DFT results

Task: estimate the r2SCAN result for GdKSe2 [R-3m] (on the lattice of GdTlSe2).
Answer: arithmetic mean of the Voigt and Reuss shear moduli 24.66 GPa, Young's modulus (Voigt–Reuss–Hill average) 60.92 GPa, elastic stiffness constant C11 80.05 GPa, elastic stiffness constant C12 21.53 GPa, elastic stiffness constant C13 20.38 GPa and elastic stiffness constant C33 62.69 GPa

Q: What does PBEsol give for Al7P6Sb [Cm] (+1.5% uniaxial strain along [010])?
A: The conduction-band effective mass is 0.33 m₀.

Q: What does PET-OMat-S (machine-learned potential) give for U2OsC2 [I4/mmm] (+3.6% biaxial strain in the (001) plane)?
A: The minimum optical phonon frequency ω_min at the Γ point (imaginary modes negative) is 90.38 cm^-1.

Task: estimate the SCAN result for Sn5Se6 [R-3m].
Answer: DOS within ~0.4 eV of EF 0.395 states/eV per atom

Task: estimate the PBEsol+SOC result for CoCd [P6/mmm] (collinear up-up-down state).
Answer: largest local magnetic moment (spin contribution) 0.819 μB, magnitude of the largest atomic orbital magnetic moment 0.077 μB and relative energy vs. the run started with all spins parallel 147.2 meV per Co atom

Q: What does PBEsol give for Y3PtCd2 [P-3m1]?
A: The DOS within ~0.2 eV of EF is 0.626 states/eV per atom.

Task: estimate the HSE06+D3 result for ZrSnPtSe6 [P3m1] (biaxially strained by +1% in the (0001) plane).
Answer: calculated band gap 0.5 eV

Q: What does r2SCAN give for Y4SiGeTe2 [Cmmm]?
A: The DOS within ~0.2 eV of EF is 0.213 states/eV per atom.

Task: estimate the LDA (VWN) result for TiRuRhB [F-43m].
Answer: calculated band gap 0.0 eV

Q: What does HSE06 give for YNi2Zn [Pmma]?
A: The DOS within ~0.2 eV of EF is 0.412 states/eV per atom.

Q: What does r2SCAN give for Hf4AuCdC2 [P-6m2]?
A: The V/N is 17 Å³/atom.

Q: What does vdW-DF-cx give for SnSe2 [R-3m]?
A: The DOS within ~0.2 eV of EF is 0.187 states/eV per atom, the mean carrier speed at the Fermi energy is 2.665 10⁵ m/s, the arithmetic mean of the Voigt and Reuss shear moduli is 16.59 GPa, the Young's modulus (Voigt–Reuss–Hill average) is 42.01 GPa, the elastic stiffness constant C11 is 97.76 GPa and the elastic stiffness constant C12 is 25.90 GPa.

Q: What does SOGGA give for CrAl2 [Pnma] (magnetic ordering: ferromagnetic)?
A: The V/N is 14 Å³/atom.

Task: estimate the r2SCAN result for YVOSe2 [C2/m] (magnetic moments reversed on every other (001) plane).
Answer: magnetization M 0.0 μ_B/atom

Task: estimate the r2SCAN result for ordered Sn0.5625Si0.4375 [P3m1] (biaxially strained by -0.75% in the (0001) plane).
Answer: ε⊥ (normal to the (0001) plane) 0.317 %

Q: What does r2SCAN+D3(BJ) give for CH3N3O2Se [P-1] (remark: doubtful)?
A: The mh* (harmonic average over directions) is 3.676 m₀.

Task: estimate the LDA result for CaSnCl6 [R-3] (lattice parameters set to CaTiCl6 values).
Answer: arithmetic mean of the Voigt and Reuss shear moduli 19.10 GPa, Young's modulus (Voigt–Reuss–Hill average) 51.18 GPa, elastic stiffness constant C11 82.41 GPa, elastic stiffness constant C12 42.22 GPa and elastic stiffness constant C13 40.38 GPa

Task: estimate the r2SCAN result for RhCu7 [Fm-3m].
Answer: formation energy per atom 0.0 eV/atom

Q: What does PBEsol give for AuPd2In2 [I4mm]?
A: The formation energy per atom is -0.2 eV/atom.

Task: estimate the r2SCAN+D3(BJ) result for 4Ha-TaSe2 (strained +1.8% in shear between [1-100] and [0001]).
Answer: DOS within ~0.4 eV of EF 0.636 states/eV per atom, E_strained − E_unstrained 0.277 meV atom⁻¹ and tangential stress 0.221 GPa

Q: What does PBEsol give for Cu2ZnSi2 [C2/m] (biaxially strained by -2% in the (001) plane) (remark: doubtful)?
A: The E_strained − E_unstrained is 2.457 meV atom⁻¹.

Q: What does r2SCAN give for FeNi3 [P4/mmm] (remark: not the ground state)?
A: The magnetization M is 0.2 μ_B/atom.
When FeNi3 (Cu3Au type, Pm-3m) is measured, the saturation moment per atom is 1.2 μB (ordered, approximate).

Q: What does revTPSS give for ordered VWS3.5Te0.5 [P3m1] (lattice parameters set to Nb2W2S7Te values)?
A: The DOS within ~0.4 eV of EF is 0.262 states/eV per atom, the electron spin polarization in an energy window around EF is -31.11 % and the largest local magnetic moment (spin contribution) is 0.849 μB.

Q: What does r2SCAN give for BaZnSi [P6_3/mmc] (biaxially strained by -1.2% in the (10-10) plane)?
A: The V/N is 26 Å³/atom.
When unstrained BaZnSi (P63/mmc) is measured, the volume is 26.90 Å³/atom (diffraction).

Q: What does LDA give for W2VSnS8 [Imm2] (remark: doubtful: it includes the strain energy of another functional's geometry)?
A: The formation energy per atom is -0.7 eV/atom.

Task: estimate the HSE06 result for ScTiNi4Al2 [P-6m2].
Answer: DOS within ~0.2 eV of EF 0.613 states/eV per atom, arithmetic mean of the Voigt and Reuss shear moduli 40.09 GPa, Young's modulus (Voigt–Reuss–Hill average) 110.0 GPa, elastic stiffness constant C11 228.7 GPa, elastic stiffness constant C12 107.8 GPa and elastic stiffness constant C13 104.8 GPa

Task: estimate the TPSSh result for GdScO3 [P63/mmc].
Answer: calculated band gap 4.1 eV

Task: estimate the PBEsol result for Hf3SiO [Cmcm] (strained +4.5% in shear between [100] and [010]).
Answer: DOS within ~0.2 eV of EF 0.312 states/eV per atom, E_strained − E_unstrained 12.84 meV atom⁻¹ and tangential stress 5.914 GPa

Task: estimate the SCAN result for C4H12Cl2PtS2 [P21/c] (at 0.5 GPa).
Answer: conduction-band effective mass 1.39 m₀

Q: What does SCAN give for Ca2FeO3Cl [P4/nmm]?
A: The DOS within ~0.4 eV of EF is 0.146 states/eV per atom, the electron spin polarization in an energy window around EF is -57.06 % and the largest local magnetic moment (spin contribution) is 3.951 μB.
In the lab, Ca2FeO3Cl (P4/nmm) shows an ordered moment of 3.89 μB (for Fe, 4 K, neutron powder diffraction).

Q: What does r2SCAN+rVV10 give for F [Fmmm] (at 6 GPa) (remark: doubtful)?
A: The mh* (harmonic average over directions) is 2.476 m₀.

Task: estimate the HSE06 result for Cr2TiNbN4 [P2/m] (collinear up-up-down state).
Answer: calculated band gap 0.0 eV